Calculated properties

A free-standing 2D crystal of Pd5SnSe2 (I4/mmm, #139) (1L nanosheet) was studied in LDA, where its calculated energy band gap equals 0.0 eV.

Within r²SCAN, BaAuIn3 (I4mm, #107) is found to have a calculated energy band gap of 0.0 eV.

Within HISS+SOC, the (100) Li2BaGeO4 surface (I-42m, #121) (slab thickness = 10.8 Å) is found to have a calculated energy band gap of 5.3 eV.

the (10-10) MAX-phase Ti2AlN surface (slab thickness = 7.7 Å) was studied in HSE06, where its calculated energy band gap equals 0.0 eV. Measurements on bulk Ti2AlN (MAX phase, P63/mmc) find a band gap of 0 eV (a metal, no gap).

Within HSE06, the (110) surface of LiMgN (F-43m) (7.0 Å film) is found to have a calculated energy band gap of 2.3 eV. Experiment gives bulk LiMgN (alloy, Fm-3m) a band gap of 3.3 eV.

the (001) SbVO4 surface (P2_1/c, #14) (slab thickness = 7.7 Å) was studied in HSE06 (remark: not the ground state; doubtful), where its calculated energy band gap equals 1.1 eV.

Pd6ZnSi (I4/mmm) was studied in HSE06, where its calculated energy band gap equals 0.0 eV.

Within rev-vdW-DF2, a free-standing 2D crystal of HfBiTe (R-3m, #166) (1L nanosheet) is found to have a calculated energy band gap of 0.0 eV.

Within PBEsol, Cd5S3Se2 (Cm, #8) is found to have a calculated energy band gap of 0.7 eV.

MgZrN2 (I4_1/amd, #141) was studied in HISS, where its calculated energy band gap equals 2.2 eV.

A sheet of TiSnS3Se (Cm) (2 layers) was studied in r²SCAN (remark: doubtful: the gap is so narrow that the bands may be crossed or inverted), where its calculated energy band gap equals 0.1 eV.

the (100) SrAu2Al2 surface (P4/nmm, #129) (slab thickness = 6.7 Å) was studied in HSE06, where its calculated energy band gap equals 0.0 eV.

Ni5In3Sn2 (Cmcm, #63) was studied in r²SCAN, where its calculated energy band gap equals 0.0 eV.

Within HISS, the (010) surface of Ca2MgS3 (Immm) (13.8 Å film) is found to have a calculated energy band gap of 4.3 eV.

Within HSE06, Ca2Pt2Pd2P3 (I-4m2) is found to have a calculated energy band gap of 0.0 eV.

MgZn2Sn5O8 (Pmm2, #25) was studied in GW (G0W0 from r2SCAN), where its calculated energy band gap equals 1.9 eV.

Within HISS, the (10-11) CaMg3 surface (P6_3/mmc, #194) (slab thickness = 7.9 Å) is found to have a calculated energy band gap of 0.0 eV.

Within HISS, the (100) MgLa2Y surface (I-4m2, #119) (slab thickness = 7.4 Å) is found to have a calculated energy band gap of 0.0 eV.

the (110) Hf5Mn4Ga surface (P4/mmm, #123) (slab thickness = 6.7 Å) was studied in HSE06, where its calculated energy band gap equals 0.0 eV.

Within HISS+SOC, In4GaP4Sb (Imm2, #44) is found to have a calculated energy band gap of 1.0 eV.

the (100) VHfTaC3 surface (I4mm, #107) (slab thickness = 7.8 Å) was studied in HISS+SOC, where its calculated energy band gap equals 0.0 eV.

Within HSEsol, Sn5Si3Ge2 (Cm, #8) is found to have a calculated energy band gap of 0.0 eV.

A (10-10) film of WTi2O6 (about 13 Å thick (on the ordered crystal's own axes), with V for the outermost Ti) was studied in HSE06, where its calculated energy band gap equals 0.0 eV.

Within HSE06, the (110) surface of Co5Si (P4/mmm) (5.4 Å film) is found to have a calculated energy band gap of 0.0 eV.